First-principles data

| formula | space group | system | method | remark | V/N [Å³/atom] | measured |
|---|---|---|---|---|---|---|
| Al4B3P3As4 | #160 | - | MACE-MPA-0 (machine-learned potential) | - | 18 | - |
| cobalt disilicide | #140 | - | GFN1-xTB (tight binding) | - | 13 | CoSi2 (Fm-3m): volume = 12.87 Å³/atom (diffraction) |
| delta-Al3Ni2 | - | - | AM05 | - | 13 | - |
| RhRb3H6 | #225 | - | r²SCAN | - | 16 | - |
| β-CuCNS | #160 | - | MACE-MPA-0 (machine-learned potential) | - | 18 | CuCNS (Pbca): volume = 16.53 Å³/atom (diffraction) |
| FeSi-type chromium monogermanide | - | at 9 GPa | r²SCAN | doubtful | 13 | - |
| PuIr3B2 | P6/mmm | +0.8% biaxial strain in the (0001) plane | GGA-PBEsol | - | 13 | - |
| PdBaP2 | #63 | - | PET-MAD-S 1.6 (machine-learned potential) | - | 21 | - |